Computed values

GaIn4As3Sb2 (space group R3m)
functional: DFT (LDA)
mean atomic volume: 28.9 Å^3/atom

3R-TaS2, -2% biaxial strain in the (0001) plane
functional: optB88-vdW
mean atomic volume: 19.1 Å^3/atom
experiment: unstrained TaS2 (Fmm2): volume 35.06 Å³/atom (diffraction)

Sr2Ni2Ru2Si3Ge (space group C2)
functional: PET-OMat-S (machine-learned potential)
mean atomic volume: 17.9 Å^3/atom

AlBP2 (space group P-4m2)
functional: DFT (r2SCAN)
mean atomic volume: 15.8 Å^3/atom

AlGa2N3 (space group Imm2)
functional: PET-OMAD-S (machine-learned potential)
mean atomic volume: 11.1 Å^3/atom

KAuBr2 (space group P63/mmc)
functional: HISS+SOC
mean atomic volume: 45.2 Å^3/atom

ordered GaP0.2Sb0.8 (space group Imm2)
functional: DFT (r2SCAN)
mean atomic volume: 26.9 Å^3/atom

SrLaPd4As4 (space group Cmmm)
functional: PET-OMAD-S (machine-learned potential)
mean atomic volume: 19.2 Å^3/atom

Ti2AgAl3 (space group P3m1)
functional: DFT (PBEsol)
mean atomic volume: 16.4 Å^3/atom

SnPbGe2 (space group Pmc21)
functional: DFT (PBEsol)
mean atomic volume: 30.0 Å^3/atom

WTiSiGe3 (space group C2)
functional: rev-vdW-DF2
mean atomic volume: 15.3 Å^3/atom

CsNa2As (space group R3m)
functional: DFT (PBEsol)
mean atomic volume: 36.2 Å^3/atom

YCuSn (space group P63mc)
functional: DFT (r2SCAN)
mean atomic volume: 21.5 Å^3/atom

AgAlO2 (space group P63/mmc), +2% biaxial strain in the (0001) plane
functional: OFR2
mean atomic volume: 11.3 Å^3/atom
experiment: unstrained AgAlO2 (P63/mmc): volume 11.09 Å³/atom (diffraction)

BaSrSn2N4 (space group I-4), -1% uniaxial strain along [110]
functional: PET-MAD-S 1.6 (machine-learned potential)
mean atomic volume: 17.7 Å^3/atom

L12 Fe3Pt (space group Pm-3m), -2.4% biaxial strain in the (110) plane
functional: DFT (r2SCAN)
mean atomic volume: 13.0 Å^3/atom
experiment: unstrained Fe3Pt (Pm-3m): volume 14.49 Å³/atom (diffraction)

Ruddlesden-Popper Ba2ZrO4 (space group I4/mmm), -3% biaxial strain in the (001) plane
functional: rVV10
mean atomic volume: 16.7 Å^3/atom
experiment: unstrained Ba2ZrO4 (I4/mmm): volume 17.16 Å³/atom (diffraction)

W2Mo2S7Se (space group P3m1), +1.5% biaxial strain in the (0001) plane
functional: PET-OMAD-S+D3(BJ) (machine-learned potential)
mean atomic volume: 17.1 Å^3/atom

FrRbCuAgTe2 (space group C2/m)
functional: DFT (PBEsol)
mean atomic volume: 33.4 Å^3/atom

ordered Sn0.375Si0.125Ge0.5 (space group Amm2), -0.5% biaxial strain in the (100) plane
functional: DFT (PBEsol)
mean atomic volume: 26.6 Å^3/atom

HfPt (space group P4/nmm)
functional: OFR2
mean atomic volume: 18.5 Å^3/atom
experiment: HfPt (Pm-3m): volume 16.85 Å³/atom (diffraction)

TiNi2Al3 (space group P4/mmm)
functional: DFT (PBEsol)
mean atomic volume: 13.1 Å^3/atom

Be2C3 (space group Pnnm), +2.4% uniaxial strain along [010]
functional: PET-OMAD-S (machine-learned potential)
mean atomic volume: 8.1 Å^3/atom

Mg2CdTeSe2 (space group P21)
functional: PET-OMAD-S (machine-learned potential)
mean atomic volume: 28.9 Å^3/atom

ordered HfSi0.25Ge0.75 (space group Pm)
functional: DFT (PBEsol)
mean atomic volume: 17.5 Å^3/atom

rhombohedral Sb (space group R-3m), +1.5% biaxial strain in the (10-10) plane
functional: hybrid DFT (HSE06)
mean atomic volume: 31.8 Å^3/atom
experiment: unstrained Sb (R-3m): volume 30.21 Å³/atom (299 K, diffraction)

IrCo2Al2Ga (space group I4/mmm)
functional: DFT (r2SCAN)
mean atomic volume: 12.2 Å^3/atom

chalcopyrite CuBSe2 (space group I-42d), -1.5% uniaxial strain along [110]
functional: DFT (PBEsol)
mean atomic volume: 16.4 Å^3/atom

baddeleyite TiO2
functional: mBEEF
mean atomic volume: 9.7 Å^3/atom
experiment: volume 8.68 Å³/atom (diffraction)

PSeCl (space group P21/m)
functional: optB88-vdW
mean atomic volume: 23.2 Å^3/atom

YNi2Si2 (space group I4/mmm), +2% biaxial strain in the (110) plane
functional: PET-OMAD-S (machine-learned potential)
mean atomic volume: 14.9 Å^3/atom
experiment: unstrained YNi2Si2 (I4/mmm): volume 14.97 Å³/atom (diffraction)

Ag2AlBTe4 (space group I-4)
functional: DFT (r2SCAN)
mean atomic volume: 27.5 Å^3/atom